{"formula": "bismuth oxytelluride", "sg": "I4/mmm", "xc": "r2SCAN+rVV10", "density [g/cc]": 9.58, "energy relative to the most stable decomposition products [meV per atom]": -32, "crystal binding energy relative to isolated atoms [eV atom⁻¹]": 3.68}
{"formula": "Ho5In3", "sg": "Cmmm", "xc": "GGA-PBEsol", "density [g/cc]": 9.34, "density of states at the Fermi level [per eV per atom]": 1.16}
{"formula": "Ag3CuVO4", "sg": "P-1", "xc": "r2SCAN+rVV10", "density [g/cc]": 6.57, "crystal binding energy relative to isolated atoms [eV atom⁻¹]": 4.43}
{"formula": "Ru2MnSb", "sg": "Fm-3m", "case": "(331) surface", "xc": "r2SCAN+rVV10", "surface formation energy [J/m^2]": 2.29}
{"formula": "CsAu2Te", "sg": "R-3m", "xc": "r2SCAN+rVV10", "mean atomic volume [Å^3/atom]": 36.0}
{"formula": "BiCu3S8", "sg": "R-3", "xc": "r2SCAN+rVV10", "mean atomic volume [Å^3/atom]": 18.0}
{"formula": "Hf3(BO3)4", "sg": "R32", "xc": "GGA-PBE", "mean atomic volume [Å^3/atom]": 12.5}
{"formula": "Mn3Se4", "sg": "I-42m", "xc": "r2SCAN meta-GGA", "density [g/cc]": 4.52, "energy relative to the most stable decomposition products [meV per atom]": 157, "crystal binding energy relative to isolated atoms [eV atom⁻¹]": 3.50, "density of states at the Fermi level [per eV per atom]": 0.47}
{"formula": "uranium rhodium germanium", "sg": "P-62m", "xc": "r2SCAN meta-GGA", "density [g/cc]": 12.12, "energy relative to the most stable decomposition products [meV per atom]": 18, "crystal binding energy relative to isolated atoms [eV atom⁻¹]": 5.65, "density of states at the Fermi level [per eV per atom]": 0.89}
{"formula": "Mg4Ni3O8", "sg": "I4/mmm", "xc": "r2SCAN+U", "ΔHf [eV atom⁻¹]": -2.15}
{"formula": "NaB2H7", "sg": "P21212", "xc": "r2SCAN meta-GGA", "ΔHf [eV atom⁻¹]": -0.23}
{"formula": "Rb5Nb4VO15", "sg": "P1", "xc": "r2SCAN+rVV10", "magnetic moment [Bohr magnetons per atom]": 0.00}
{"formula": "FeGaS3", "sg": "Cmc21", "xc": "r2SCAN+rVV10", "maximum local moment m_max [Bohr magnetons]": 3.27, "net magnetization [T]": 0.00, "FM stabilisation energy against the most favourable competing order [meV per magnetic atom]": -576}
{"formula": "K2CoTiO4", "sg": "C2/m", "xc": "r2SCAN+U", "density [g/cc]": 4.12}
{"formula": "K3Mg2Ti2F13", "sg": "Amm2", "xc": "r2SCAN+U", "maximum local moment m_max [Bohr magnetons]": 0.68, "net magnetization [T]": 0.00, "FM stabilisation energy against the most favourable competing order [meV per magnetic atom]": -21}
{"formula": "CdNiO3", "sg": "R-3", "xc": "r2SCAN meta-GGA", "density [g/cc]": 6.70, "energy relative to the most stable decomposition products [meV per atom]": 50, "crystal binding energy relative to isolated atoms [eV atom⁻¹]": 3.89}
{"formula": "Ba2Ni2O5", "sg": "P3m1", "xc": "r2SCAN+U", "mean atomic volume [Å^3/atom]": 15.2}
{"formula": "Al4SiC4", "sg": "P63mc", "xc": "GGA-PBE", "theoretical energy gap [eV]": 1.11, "experiment": "band gap 2.4 eV (hexagonal, single crystal, UV-Vis-NIR transmittance)"}
{"formula": "MoIr2Zn", "sg": "P-6m2", "case": "spin-unpolarized", "xc": "GGA-PBE", "mean atomic volume [Å^3/atom]": 14.7}
{"formula": "NiBe7B", "sg": "R3m", "xc": "r2SCAN meta-GGA", "density [g/cc]": 3.01, "crystal binding energy relative to isolated atoms [eV atom⁻¹]": 4.10, "density of states at the Fermi level [per eV per atom]": 0.19}
{"formula": "AgPbAuTeSe", "sg": "Cmc21", "xc": "r2SCAN+rVV10", "mean atomic volume [Å^3/atom]": 26.8}
{"formula": "NdRh6PbB2", "sg": "Fm-3m", "xc": "r2SCAN meta-GGA", "density [g/cc]": 11.14, "energy relative to the most stable decomposition products [meV per atom]": 52, "density of states at the Fermi level [per eV per atom]": 0.70}
{"formula": "orthorhombic gadolinium fluoride", "xc": "r2SCAN meta-GGA", "density [g/cc]": 7.08, "energy relative to the most stable decomposition products [meV per atom]": -1056, "crystal binding energy relative to isolated atoms [eV atom⁻¹]": 6.08, "experiment": "density 7.05 g/cm³"}
{"formula": "CsKPa2Si4O14", "sg": "Amm2", "xc": "r2SCAN meta-GGA", "ΔHf [eV atom⁻¹]": -3.21}